First-principles data

hexagonal CuO₃Si (P6̄2m) by r2SCAN+U+rVV10 => calculated min. direct gap 2.81 eV; vs experimental value: CuO3Si (dehydrated dioptase, R-3): band gap 3.52 eV (powder, 300 K, UV-VIS reflectance)
tetragonal Al₂Cu₂Fe (I4/mmm), (110) facet, ISPIN = 1 by r2SCAN => WF 4.8 eV